Simulation summary

crystal; symmetry; system; functional; remark; result; expt.
cubic barium titanium oxide; Pm-3m, no. 221; uniaxial strain ∥ [110]: +1%, transverse dimensions constant; PBE0; -; calculated smallest direct gap 3.867 eV; unstrained BaTiO3 (Pm-3m): band gap = 3.41 eV (thermal gap from high-temperature equilibrium conductivity (above 600 C), conductivity minimum vs PO2)
InBSb2; R3m, no. 160; under 4.5 GPa; optB88-vdW; -; "density of states within about 0.2 eV of the Fermi level 0.228 states/eV per atom; mean Fermi velocity 4.767 10⁵ m/s"; -
Sn2Si4C3Ge3; P3m1, no. 156; under 4 GPa; DFT-LDA; -; density of states within about 0.4 eV of the Fermi level 0.271 states/eV per atom; -
Lu2YSc3O9; P3m1, no. 156; -3% isotropic strain within the (0001) plane; GGA-PBEsol; -; "hole mass (harmonic mean over directions) 0.922 m_e; energy relative to the unstrained cell 21.71 meV/atom; mean in-plane stress, positive in tension -9.768 GPa"; -
NiPt; P3m1, no. 156; nonmagnetic calculation; GGA-PBEsol; doubtful: it includes the strain energy of another functional's geometry; energy relative to the ferromagnetic start 50.49 meV per Ni atom; -
BaNa2S2; P-3m1; -; GGA-PBE; -; hole mass (harmonic mean over directions) 0.959 m_e; -
InAlO3; R3, no. 146; -; GGA-PBE; -; "density 5.627 g/cm³; mean distance to the nearest neighbour 1.974 Å; lattice constant a 5.305 Å; lattice constant c 13.79 Å"; -
hcp Pt; P63/mmc; -; DFT-LDA; doubtful; density of states at the Fermi level 1.721 states/eV per atom; -
InSn; P63/mmc, no. 194; -; GGA-PBE; -; volume 30.1 Å³ per atom; -
InScPI; P-6m2, no. 187; using the InScAsI cell parameters; rev-vdW-DF2; doubtful; density of states within about 0.2 eV of the Fermi level 0.339 states/eV per atom; -
KYS2; R-3m, no. 166; uniaxial strain ε = +1% along [11-20]; PET-OMat-S (machine-learned potential); -; volume 26.3 Å³ per atom; unstrained KYS2 (R-3m): volume = 25.54 Å³/atom (293 K, diffraction)
Cd4PTe2Br; Pmm2; +0.8% uniaxial strain along [100]; PW91; -; mean electron mass 0.07 electron masses; -
CdHg3S2Se2; P3m1; at 8 GPa; GGA-PBE; -; "lattice constant a 4.140 Å; lattice constant c 13.54 Å; density 7.733 g/cm³; mean distance to the nearest neighbour 2.521 Å; mean distance from the Hg site to its 4 nearest neighbours 2.539 Å"; -
KNbSe2; P63/mmc; -; r2SCAN meta-GGA; -; calculated band gap 0.85 eV; -
PtIrSi2; Pmn21, no. 31; -2% isotropic strain within the (001) plane; GGA-PBE; -; volume 14.6 Å³ per atom; -
CrCoZnSi; F-43m; at 6 GPa; GGA-PBE; -; calculated band gap 0.00 eV; -
HfTa2ZrSi4; Pmm2, no. 25; -2% isotropic strain within the (001) plane; r2SCAN meta-GGA; -; "density of states within about 0.2 eV of the Fermi level 0.536 states/eV per atom; mean in-plane stress, positive in tension -1.383 GPa"; -
rock-salt hafnium monoboride; Fm-3m, no. 225; -; optB88-vdW; -; "density of states within about 0.2 eV of the Fermi level 0.566 states/eV per atom; mean Fermi velocity 6.689 10⁵ m/s; shear modulus (Hill average) 90.31 GPa; Young's modulus (Hill average) 231.0 GPa; elastic constant C11 399.9 GPa; elastic constant C12 61.25 GPa"; -
Hf2SnGeO8; Immm, no. 71; -0.5% isotropic strain within the (100) plane; GGA-PBE; -; volume 11.9 Å³ per atom; -
hexagonal gallium(III) nitride; -; -; PET-MAD-S 1.6+D3(BJ) (machine-learned potential); -; "elastic constant C44 94.13 GPa; Poisson's ratio (Hill average) 0.260; Vickers hardness (empirical estimate) 16.69 GPa; longitudinal speed of sound in a polycrystal 7.427 km/s; transverse speed of sound in a polycrystal 4.232 km/s; elastic Debye temperature 624.7 K"; C44 = 105 GPa (wurtzite), Poisson's ratio = 0.18 (single crystal, 298 K), Vickers hardness = 12 GPa (wurtzite, single crystal, 2 N load, average, as-grown, Vickers indentation), longitudinal speed of sound = 7.8 km/s (from the single-crystal elastic constants), transverse speed of sound = 4.444 km/s (single crystal, average of measured single-crystal elastic constants), Debye temperature = 600 K (298 K)
Hf4CrCN4; R3m, no. 160; -; GGA-PBEsol; -; "density of states within about 0.2 eV of the Fermi level 0.253 states/eV per atom; spin polarisation near the Fermi level -12.68 %; largest spin moment on one atom 2.061 μB"; -
Pb2ZrSnO6; Cm, no. 8; -; mBJ; doubtful; hole mass (harmonic mean over directions) 1.281 m_e; -
Ag2SnBr6; Fm-3m, no. 225; -; r2SCAN meta-GGA; -; volume 29.9 Å³ per atom; -
double perovskite Ba2CaIrO6; -; uniaxial strain ε = +2.4% along [001]; GGA-PBEsol; not the ground state; volume 14.8 Å³ per atom; unstrained Ba2CaIrO6 (Fm-3m): volume = 14.63 Å³/atom (298 K, diffraction)